Computed values

* NiCu2Al2 in C2/c: r2SCAN volume 12.2 Å³/atom
* RuZnSi4 in I4/mcm: r2SCAN volume 14.4 Å³/atom
* strontium cadmium rhodium oxide Sr3CdRhO6 in R-3c: r2SCAN volume 14.1 Å³/atom
* Br1 Cu1 Se3 in Pmna: r2SCAN volume 26.4 Å³/atom [measured: volume 24.80 Å³/atom (diffraction)]
* MgRu5Ga6 in Immm: r2SCAN volume 13.9 Å³/atom
* intermetallic Rb3ScBi2 in Ibam: r²SCAN+rVV10 volume 44.7 Å³/atom
* Mg3Zn2Sn in P4/mmm: r2SCAN volume 19.4 Å³/atom
* barium aluminum tantalum sulfide Ba2AlTaS6 in R-3m: r2SCAN volume 23.1 Å³/atom
* intermetallic Pt3Zn10 in Cm: r2SCAN volume 14.3 Å³/atom
* Eu1 O4 Te1 in P2: r2SCAN volume 15.0 Å³/atom
* C7H7MgNO6 in C2/c: r²SCAN+rVV10 volume 9.1 Å³/atom [measured: volume 9.51 Å³/atom (100 K, diffraction)]
* manganese chromium telluride MnCr4Te8 in R-3m: r²SCAN+rVV10 volume 26.1 Å³/atom
* cesium magnesium zinc phosphide CsMg2Zn2P3 in Pmmm: r2SCAN volume 23.2 Å³/atom
* intermetallic Fe3GaAl in R-3m: r2SCAN volume 13.7 Å³/atom
* lanthanum yttrium oxide (LaYO3) in P2_1/m: r2SCAN volume 18.7 Å³/atom
* Sc2PdAu in P4/mmm: r2SCAN volume 18.6 Å³/atom
* thallium cobalt chromium chloride TlCoCrCl6 in C2: r²SCAN+U+rVV10 volume 26.1 Å³/atom
* Fe2NiAl3 in Pmmm: r2SCAN volume 12.4 Å³/atom
* Ca2LaIn9 in P4/mmm: r2SCAN volume 26.1 Å³/atom
* Ca8Ga2Al in Immm: r2SCAN volume 30.5 Å³/atom
* Co1 Se2 Te1 in C2/m: r2SCAN volume 22.0 Å³/atom
* calcium manganese fluoride CaMn2F10 in C2: r²SCAN+U volume 14.4 Å³/atom
* strontium nickel rhodium antimonide Sr2NiRh4Sb3 in P-4m2: r2SCAN volume 20.8 Å³/atom
* potassium cerium chloride K3CeCl6 in R-3: r²SCAN+U volume 35.6 Å³/atom
* intermetallic La2PdPt3Al4 in P-4m2: r2SCAN volume 19.5 Å³/atom
* intermetallic Zr4CoRh in I422: r2SCAN volume 19.3 Å³/atom
* intermetallic LaCu2Au4 in I4/mmm: r2SCAN volume 18.5 Å³/atom
* intermetallic PdPtAu2 in R3m: r2SCAN volume 16.3 Å³/atom
* Bi1 Ce1 Cl2 O2 in P4mm: r²SCAN+U volume 18.9 Å³/atom
* Ir1 O1 P1 Pa1 in P4/nmm: r2SCAN volume 14.9 Å³/atom
* thorium ruthenium antimonide ThRuSb2 in P4/nmm: r2SCAN volume 24.2 Å³/atom
* TiPd3In in C2/c: r2SCAN volume 15.9 Å³/atom